Calculated properties

- TaNbAs4 (Cm): DFT (PBEsol) enthalpy of formation -0.56 eV/atom
- Hf3SSe5, 2D sheet: MACE-MPA-0 (machine-learned potential) (remark: doubtful: the cell and its end members may not have kept one structure) alloy formation energy referenced to the corresponding HfS2 and HfSe2 sheets -1.894 meV atom⁻¹
- OZn: DFT (PBEsol) cell parameter a 3.231 Å, unit cell dimension c 5.216 Å, crystal density 5.730 g cm⁻³, ⟨dNN⟩ 1.970 Å, min. internuclear distance 1.970 Å; vs experiment: a = 3.252, c = 5.203 Å, density = 5.606 g/cm³ (zincite)
- α-GeSe (Pnma), sheet, 2 layers: rev-vdW-DF2 E_vac − E_VBM 4.72 eV; vs experiment: GeSe (orthorhombic layered, Pnma): ionisation energy = 5.48 eV (XPS)
- Mo2Si3C5 (Imm2): PET-MAD-S 1.6 (machine-learned potential) arithmetic mean of the Voigt and Reuss shear moduli 80.34 GPa, Young's modulus E in the Hill approximation 212.2 GPa, highest Γ-point phonon frequency of the simulation cell 771.5 cm^-1, Poisson's ratio (Hill) 0.320, longitudinal sound speed in the polycrystalline material 7.859 km/s, isotropic aggregate VS 4.040 km/s
- GeLi4S6Si (Cm, #8), (010) surface, 5.9 Å film: HSEsol calculated Eg^dir 3.571 eV
- purple plague (Al2Au), (111) surface, 13.9 Å film: DFT (PBEsol) calculated band-gap energy 0.00 eV; vs experiment: bulk Al2Au (Fm-3m): band gap = 0 eV (a metal, no gap)
- TiAl (Pmmm), (110) surface, 4.7 Å film: AM05 work function 3.74 eV
- MnPS3 (C2/m, #12), 2D sheet, 2 layers: rev-vdW-DF2 (remark: not the ground state) work function 5.42 eV; vs experiment: MnPS3 (layered MPS3 structure, C2/m): work function = 5.45 eV (few layers, 13 layers, (001) face, ARPES secondary electron cutoff)
- MoO3-II (P21/m, #11), Mo-site vanadium, 1 in 8: rev-vdW-DF2 (remark: doubtful) net spin magnetisation per cell 0.304 μB, largest on-site spin moment 0.083 μB
- N6NbTa5 (P-62m, #189), (10-10) surface, 13.5 Å film: DFT-LDA (remark: doubtful: it includes the strain energy of another functional's geometry) surface energy 3.86 J/m^2
- GaIn5Se3Te3 (Cm, #8): PET-OMat-S+D3(BJ) (machine-learned potential) volume per atom 31.4 Å³ per atom
- orthorhombic LaO4Ta, (010) surface, 14.7 Å film: DFT (PBEsol) surface energy 0.76 J/m^2
- MoN2O2Ti (C2/m, #12): MACE-MPA-0 (machine-learned potential) compression modulus 118 GPa
- SrBiO2Cl (Cmcm), (100) surface, 11.4 Å film: PBE0 calculated band-gap energy 3.58 eV; vs experiment: bulk SrBiO2Cl (Cmcm): band gap = 3.5 eV (powder)
- ordered PbSe0.2Te0.8 (I4/mmm, #139), neutral Pb on the Te site (site 1 of 2), 30-atom cell: DFT (PBEsol) average outward relaxation of the first-neighbor shell around the defect 0.005 Å, maximum atomic displacement in the host lattice 0.232 Å
- Mg2N4SiSn (I-4, #82), (100) surface, 4.7 Å film: SevenNet-0 (machine-learned potential) surface energy 1.51 J/m^2
- AlGa2In3P6 (P31m, #157), neutral P on the Ga site, 36-atom cell: r2SCAN meta-GGA average outward relaxation of the first-neighbor shell around the defect 0.035 Å, maximum atomic displacement in the host lattice 0.162 Å
- BiSbTe3, sheet: DFT (PBEsol) cell parameter a 4.286 Å, b lattice parameter 7.453 Å, z_max − z_min of the atomic positions 7.465 Å
- In3SSeTe (Cm, #8), neutral Te on the S site (site 1 of 2), 36-atom cell: PBE+D3(BJ) average outward relaxation of the first-neighbor shell around the defect 0.103 Å, maximum atomic displacement in the host lattice 0.136 Å
- AlLaO4Sr (I4mm, #107), Al-site Pb, 1 in 5: DFT (PBE) (remark: doubtful: it includes the strain energy of another functional's geometry) substitution energy 8.44 eV
- ordered Hg0.8Zn0.2Se (R3m, #160): DFT (PBE) cell parameter a 4.350 Å, unit cell dimension c 53.51 Å, crystal density 7.172 g cm⁻³, ⟨dNN⟩ 2.640 Å, min. internuclear distance 2.480 Å
- C54 TiGe2 (Fddd), (010) surface, 10.7 Å film: vdW-DF2 (remark: doubtful: it includes the strain energy of another functional's geometry) surface energy 0.67 J/m^2
- KNaNbO6Ta (Pmmm, #47): DFT-LDA enthalpy of formation -3.03 eV/atom
- romarchite (OSn), 2D sheet, 2 layers: vdW-DF-C09 E_vac − E_VBM 4.42 eV; vs experiment: OSn (P4/nmm): ionisation energy = 4.65 eV (film, p-type, measured in air, photoelectron spectroscopy in air)
- rock-salt NiO, (110) surface, 5.8 Å film: rigid-ion Morse (force field) (remark: not the ground state) surface energy 2.05 J/m^2
- B19 TiPt (Pmma): r2SCAN meta-GGA cell parameter a 4.606 Å, b lattice parameter 2.764 Å, unit cell dimension c 4.855 Å; vs experiment: a = 4.59 Å (powder, X-ray diffraction, on the paper's own axes)
- NaLuS2 (R-3m), K substituting for Na, 1 in 7: PBE+D3 (remark: doubtful: it includes the strain energy of another functional's geometry) substitution energy 0.30 eV
- SiO2 (I-4), (110) surface, 6.3 Å film: DFT (PBE) surface energy 1.58 J/m^2; vs experiment: SiO2 (amorphous): mean surface energy = 0.27 J/m² (surface enthalpy)
- ordered Ti0.5Zr0.5N (P4/mmm, #123), neutral O in an interstitial position, 32-atom cell: DFT (PBEsol) near-Fermi-level density of states (DOS, window half-width ≈ 0.4 eV) 0.396 states/eV per atom
- Ga5PAs4 (R3m), (11-20) surface, 4.0 Å film: r²SCAN+D3(BJ)-ATM calculated band-gap energy 1.90 eV; vs experiment: bulk GaP0.2As0.8 (alloy, F-43m): band gap = 1.65 eV (300 K, direct, electroreflectance)
- Pd2Si (P31m, #157), Si-site Bi (site 2 of 2), 1 in 9: DFT (PBEsol) near-Fermi-level density of states (DOS, window half-width ≈ 0.4 eV) 0.183 states/eV per atom